Calculations on lanthanum nickel palladium arsenide (LaNiPdAs2) (I-4m2) (+0.5% isotropic strain within the (110) plane) with HSE06 (remark: without LO-TO splitting) yield a highest-frequency Γ mode without LO–TO splitting of 229 1/cm.
With PBEsol, we obtain for niobium ruthenium silicide (NbRuSi) (P-6m2) ((10-10) biaxial strain, ε_∥ = +3%, ε_⊥ = 0) a lowest ω_opt(Γ) (< 0 if imaginary) of 118.1 1/cm.
Calculations on AlN (F-43m) with r2SCAN (remark: without LO-TO splitting) yield a highest-frequency Γ mode without LO–TO splitting of 664 1/cm. As measured, AlN (F-43m) has a highest zone-centre phonon of 646 cm⁻¹ (film, infrared spectroscopic ellipsometry).
Calculations on mercury molybdenum oxide (HgMoO4) (C2/c) with HISS yield a computed VBM–CBM gap of 4.46 eV.
Calculations on scandium gallium nitride (Sc4Ga2N) (I4/mmm) with vdW-DF2 yield a mean density of states in a window of roughly ±0.2 eV centred on E_F of 0.625 states/eV per atom.
With r2SCAN, we obtain for titanium germanide (Ti2Ge) (I4/mmm) an atomic volume of 15.9 Å³ per atom.
With PET-OMAD-S (machine-learned potential), we obtain for Nb2V3Al intermetallic (R-3m) a lowest ω_opt(Γ) (< 0 if imaginary) of 123.8 1/cm.
Calculations on Na2CsNbO4 (I-42m) (-2% biaxial strain in the (001) plane) with r2SCAN+D3(BJ) yield an ε(0) of 6.0.
Calculations on MoIr intermetallic (P4/mmm) with MS2 yield an atomic volume of 14.5 Å³ per atom. When MoIr (Pmma) is measured, the volume is 14.64 Å³/atom (diffraction).
Calculations on Mg6CuGa (I4/mmm) with PBEsol yield a mean density of states in a window of roughly ±0.2 eV centred on E_F of 0.349 states/eV per atom.
With AM05, we obtain for Ti2W3 intermetallic (R-3m) a mean density of states in a window of roughly ±0.2 eV centred on E_F of 1.135 states/eV per atom.
Calculations on Al6SbAs5 (Cm) with PET-MAD-S 1.6 (machine-learned potential) (remark: without LO-TO splitting) yield a highest-frequency Γ mode without LO–TO splitting of 409 1/cm.